We ran r²SCAN on Mn3CoB4 in Pm and found that its largest atomic moment is 2.28 μB, its magnetisation is 1.20 T, its size of the spin polarisation at Fermi level is 31 % and its lead of parallel spins over the best other order is 52 meV per magnetic atom.

When YFeCo in Imma is calculated with r²SCAN, the largest atomic moment is 2.71 μB, the magnetisation is 0.75 T, the size of the spin polarisation at Fermi level is 40 % and the lead of parallel spins over the best other order is 113 meV per magnetic atom.

We ran r²SCAN on In₃Y₆O in Cmc2₁, No. 36 and found that its largest atomic moment is 0.19 μB, its magnetisation is 0.00 T, its size of the spin polarisation at Fermi level is 0.00 % and its lead of parallel spins over the best other order is -5 meV per magnetic atom.

When FeLiOF₂ in C2/c, No. 15 is calculated with r²SCAN+U, the largest atomic moment is 4.03 μB, the magnetisation is 0.00 T and the lead of parallel spins over the best other order is -22 meV per magnetic atom.

We ran r²SCAN on CrFeTeO₆ in Cmmm, No. 65 and found that its largest atomic moment is 3.90 μB, its magnetisation is 0.00 T and its lead of parallel spins over the best other order is -81 meV per magnetic atom.

When Gd3CuO6 in P-1 is calculated with r²SCAN, the largest atomic moment is 6.85 μB, the magnetisation is 0.00 T and the lead of parallel spins over the best other order is -4 meV per magnetic atom.

We ran r²SCAN on Ti₂CoS₄ in C2/m, No. 12 and found that its largest atomic moment is 1.76 μB, its magnetisation is 0.00 T, its size of the spin polarisation at Fermi level is 0.00 % and its lead of parallel spins over the best other order is -26 meV per magnetic atom.

When Mn₂Ni₃Li₅O₁₀ in P1̄, No. 2 is calculated with r²SCAN+U, the largest atomic moment is 2.61 μB, the magnetisation is 0.00 T and the lead of parallel spins over the best other order is -9.6 meV per magnetic atom.

We ran r²SCANh on Ni₄SrO₈ in R3̄m, No. 166 and found that its largest atomic moment is 1.69 μB, its magnetisation is 0.00 T and its lead of parallel spins over the best other order is -4 meV per magnetic atom.

When PbFe₃Ge₂ in Cmmm, No. 65 is calculated with r²SCAN, the largest atomic moment is 2.52 μB, the magnetisation is 0.00 T, the size of the spin polarisation at Fermi level is 0.00 % and the lead of parallel spins over the best other order is -12 meV per magnetic atom.

When Fe₃Mn₁₃ in Amm2, No. 38 is calculated with r²SCAN, the largest atomic moment is 3.62 μB, the magnetisation is 0.32 T and the size of the spin polarisation at Fermi level is 18 %.

We ran r²SCAN on Sn₃Fe₂Mn in Cmmm, No. 65 and found that its largest atomic moment is 3.24 μB, its magnetisation is 0.78 T, its size of the spin polarisation at Fermi level is 14 % and its lead of parallel spins over the best other order is 9 meV per magnetic atom.

We ran HSE on Ge₂V₃O₈ in Cmce, No. 64 and found that its largest atomic moment is 2.07 μB, its magnetisation is 0.00 T and its lead of parallel spins over the best other order is -83.6 meV per magnetic atom.

We ran r²SCAN on Fe₂Ho₃Ge₄ in C2/m, No. 12 (remark: 4f moments left out) and found that its largest atomic moment is 2.40 μB, its magnetisation is 0.00 T, its size of the spin polarisation at Fermi level is 0.00 % and its lead of parallel spins over the best other order is -76 meV per magnetic atom.

We ran r²SCAN on CaRhBi2 in P4/nmm (remark: the magnetic order is undecided) and found that its largest atomic moment is 0.35 μB, its magnetisation is 0.04 T, its size of the spin polarisation at Fermi level is 11 % and its lead of parallel spins over the best other order is 0.0 meV per magnetic atom.

When TaGdCa₂O₆ in P2₁/c, No. 14 is calculated with r²SCAN (remark: the magnetic order is undecided), the largest atomic moment is 6.84 μB, the magnetisation is 0.61 T and the lead of parallel spins over the best other order is 0.0 meV per magnetic atom.

When Mo₂VO₆ in P4₂/mnm, No. 136 is calculated with r²SCAN+U, the largest atomic moment is 1.14 μB, the magnetisation is 0.59 T, the size of the spin polarisation at Fermi level is 100 % and the lead of parallel spins over the best other order is 17 meV per magnetic atom.

We ran r²SCAN+U on Sn₂FeCuSr₂O₆ in Pnc2, No. 30 and found that its largest atomic moment is 3.87 μB, its magnetisation is 0.00 T and its lead of parallel spins over the best other order is -217 meV per magnetic atom.

We ran r²SCAN on TmCu3Ni4O12 in Im-3 (remark: 4f moments left out) and found that its largest atomic moment is 0.89 μB, its magnetisation is 0.26 T, its size of the spin polarisation at Fermi level is 100 % and its lead of parallel spins over the best other order is 18 meV per magnetic atom.

We ran r²SCAN on AlNi₂Gd₂ in Immm, No. 71 (remark: the magnetic order is undecided) and found that its largest atomic moment is 7.14 μB, its magnetisation is 0.00 T, its size of the spin polarisation at Fermi level is 0.00 % and its lead of parallel spins over the best other order is -2 meV per magnetic atom.

When Fe3GaSn2 in P6/mmm is calculated with r²SCAN, the largest atomic moment is 2.47 μB, the magnetisation is 0.00 T, the size of the spin polarisation at Fermi level is 0.00 % and the lead of parallel spins over the best other order is -15 meV per magnetic atom.

We ran r²SCAN+rVV10 on Co₂K₄Fr₂O₅ in P4₂/mnm, No. 136 and found that its largest atomic moment is 2.22 μB, its magnetisation is 0.00 T and its lead of parallel spins over the best other order is -88.8 meV per magnetic atom.

We ran r²SCAN on RuLa₂LiO₆ in P2₁/c, No. 14 and found that its largest atomic moment is 1.55 μB, its magnetisation is 0.00 T and its lead of parallel spins over the best other order is -16 meV per magnetic atom. Experiment gives it an ordered moment of 2.2 μB (powder, for Ru, neutron diffraction).

We ran r²SCAN+U on MnCa₂F₆ in P4₂/mnm, No. 136 (remark: the magnetic order is undecided) and found that its largest atomic moment is 4.29 μB, its magnetisation is 0.43 T and its lead of parallel spins over the best other order is 0.0 meV per magnetic atom.